Within PBE+U, NiHg$_2$OF$_4$ (space group Cmc2$_1$) is found to have a lattice constant a of 4.522 Å, a b lattice parameter of 11.20 Å and a unit-cell parameter c of 10.98 Å.

Within PET-OMat-S (machine-learned potential), Ni$_2$Pt$_2$GeSi$_3$ (space group Pm) (biaxially strained by -1% in the (010) plane) is found to have an average volume per atom of 14 Å³ per atom.

Within DFT-PBEsol, Zn4ZrP2As2 (space group P4/mmm) is found to have an E$_f$ of -0.3 eV per atom.

Within DFT-PBE, NbIr$_2$RuO$_8$ (space group Cmm2) is found to have a lattice constant a of 6.505 Å, a b lattice parameter of 6.626 Å, a unit-cell parameter c of 6.226 Å, a mass per unit volume of 8.743 g/cm3 and a mean distance to the closest neighbouring atom of 1.992 Å.

SiO$_2$ (space group I4/mmm) (under uniaxial strain of -3% in the [100] direction) was studied in non-SCC DFTB (tight binding), where its energy difference ΔE with respect to the unstrained lattice equals 0.976 meV atom⁻¹ and its uniaxial tensile stress (negative in compression) equals -0.540 GPa.

Within r²SCAN+SOC, WPb$_3$O$_5$BrCl (space group Cmcm) is found to have a directionally averaged hole effective mass (harmonic mean) of 0.784 m_e.

NiAs-type VP (space group P63/mmc) was studied in DFT-PBEsol, where its mass per unit volume equals 5.287 g/cm3, its mean distance to the closest neighbouring atom equals 2.368 Å, its lattice constant a equals 3.083 Å, its unit-cell parameter c equals 6.250 Å and its ⟨d⟩ from the P site to its 6 NNs equals 2.369 Å. Measurements on it find a density of 5 g/cm³ (hexagonal, theoretical density) and a = 3.18 Å (NiAs type).

Al$_3$P$_2$As (space group P3m1) (+2.4% biaxial strain parallel to (0001), zero out-of-plane strain) was studied in DFT (LDA), where its electron band mass equals 0.33 m_e.

GaInZn$_3$O$_6$ (space group R3m) was studied in DFT-PBEsol, where its E$_f$ equals -1.6 eV per atom.

monoclinic MnNaO$_2$ was studied in DFT-PBEsol, where its mass per unit volume equals 4.257 g/cm3, its mean distance to the closest neighbouring atom equals 2.022 Å, its lattice constant a equals 5.690 Å, its b lattice parameter equals 2.842 Å, its unit-cell parameter c equals 5.781 Å and its lattice angle β of the conventional cell equals 113.5 deg. In experiments on MnNaO2 (C2/m), a = 5.663, b = 2.86, c = 5.804 Å (X-ray powder diffraction, on the paper's own axes). In experiments on MnNaO2 (β, Pmmn), the density is 4.2 g/cm³.

Ga$_2$SeS (space group P6$_3$mc) (biaxially strained by -0.5% in the (0001) plane) was studied in BLYP+D3(BJ), where its directionally averaged hole effective mass (harmonic mean) equals 0.241 m_e, its energy difference ΔE with respect to the unstrained lattice equals 0.406 meV atom⁻¹ and its mean in-plane normal stress in the tension-positive convention equals -0.551 GPa.

CdB$_2$ZrO$_6$ (space group R$\bar{3}$) (biaxially strained by +1% in the (0001) plane) was studied in r²SCAN+rVV10, where its computed bandgap energy equals 4.3 eV.